DFT results

formula & symmetry & case & method & remark & result & experimental value \\
\hline
FeBa$_2$F$_6$ & I4/mmm & - & r2SCAN meta-GGA & - & energy of formation -3.60 eV/atom & - \\
Sc$_2$Ba$_2$O$_5$ & Pbam & pressurized to 8 GPa & HSE06 hybrid DFT & - & calculated band gap 4.32 eV & - \\
InSiS$_3$ & P$\bar{3}$1m & - & r2SCAN+D3(BJ) & - & mean electron mass 0.23 m_e & - \\
Li$_2$HfF$_6$ (lithium hexafluorohafnate) & P$\bar{3}$1m & pressurized to 6 GPa & r2SCAN meta-GGA & - & static permittivity 8.0 & - \\
Tl$_2$Ba$_3$P$_4$ & C2/c & - & HSE06 hybrid DFT & - & calculated smallest direct gap 1.283 eV & - \\
Bi$_2$FeSrO$_6$ & R3 & under uniaxial strain of +2% in the [0001] direction & HSE06 hybrid DFT & - & largest spin moment on one atom 4.182 μB & - \\
GaNiZr$_4$N$_2$ & P$\bar{6}$m2 & biaxially strained by +1.5% in the (0001) plane & SOGGA & - & density of states within about 0.2 eV of the Fermi level 0.688 states/eV per atom; energy relative to the unstrained cell 5.781 meV/atom; mean in-plane stress, positive in tension 3.796 GPa & - \\
Ca3PbSe4 & I4/mmm & - & GGA-PBEsol & - & volume 26.3 Å³/atom & - \\
C$_2$HCl$_5$ & Pnma & pressurized to 1.5 GPa & r2SCAN+D4 & - & volume 19.1 Å³/atom & - \\
Cs$_6$TeSO$_8$F$_2$ & F$\bar{4}$3m & biaxially strained by -3% in the (111) plane & PET-OMAD-S (machine-learned potential) & - & energy relative to the unstrained cell 5.823 meV/atom; mean in-plane stress, positive in tension -1.368 GPa & - \\
Cs$_2$UO$_2$Cl$_4$ (cesium uranyl chloride) & C2/m & biaxially strained by +3% in the (010) plane & r2SCAN+SOC & - & energy relative to the unstrained cell 4.185 meV/atom; mean in-plane stress, positive in tension 0.723 GPa & - \\
Ru$_4$W & I4/m & - & HSE06 hybrid DFT & - & elastic constant C33 490.0 GPa; elastic constant C44 230.2 GPa; Poisson's ratio (Hill average) 0.284; longitudinal speed of sound in a polycrystal 6.393 km/s; transverse speed of sound in a polycrystal 3.509 km/s; elastic Debye temperature 485.5 K & - \\
Mo$_2$VHfN$_4$ & P3m1 & - & GGA-PBEsol & - & volume 9.9 Å³/atom & - \\
PbPd & Cmcm & - & GGA-PBEsol & - & volume 21.5 Å³/atom & - \\
Pt$_3$Mo & Pm$\bar{3}$m & biaxially strained by +0.75% in the (001) plane & DFT-LDA & - & net moment 0.01 μB/atom & - \\
Ga4Al4Te3SeS4 & P3m1 & -1.5% uniaxial strain along [11-20] & rev-vdW-DF2 & doubtful & hole mass (harmonic mean over directions) 0.260 m_e & - \\
WCaF$_6$ & Fm$\bar{3}$m & - & r2SCAN-L & - & density of states within about 0.2 eV of the Fermi level 1.897 states/eV per atom & - \\
C$_{12}$H$_{12}$CrO$_6$ & R3 & pressurized to 0.5 GPa & rVV10 & - & calculated smallest direct gap 3.134 eV & - \\
Ge6SnTe8 & R-3 & - & MS2 & doubtful: it includes the strain energy of another functional's geometry & energy of formation -0.02 eV/atom & - \\
Sn$_4$Pt & Ccce & - & PET-OMat-S (machine-learned potential) & - & volume 24.8 Å³/atom & volume = 23.39 Å³/atom (diffraction) \\
Fe$_6$C$_3$N$_2$ & R$\bar{3}$m & constrained to the Al$_6$C$_3$N$_2$ lattice & GGA-PBEsol & doubtful & density of states within about 0.4 eV of the Fermi level 0.924 states/eV per atom; spin polarisation near the Fermi level -17.39 %; shear modulus (Hill average) 40.77 GPa; Young's modulus (Hill average) 99.98 GPa; elastic constant C11 96.56 GPa; elastic constant C12 24.24 GPa & - \\
Al$_2$Cr$_5$CN$_2$ & R$\bar{3}$m & ferromagnetic (11$\bar{2}$0) planes stacked antiferromagnetically & HSE06 hybrid DFT & - & density of states within about 0.4 eV of the Fermi level 0.267 states/eV per atom; largest spin moment on one atom 2.456 μB & - \\
PtCuI$_6$ & C2/m & - & r2SCAN+D3(BJ) & - & energy of formation -0.39 eV/atom & - \\
HfMo3S6Te2 & P3m1 & - & LAK & - & density of states within about 0.4 eV of the Fermi level 0.178 states/eV per atom & - \\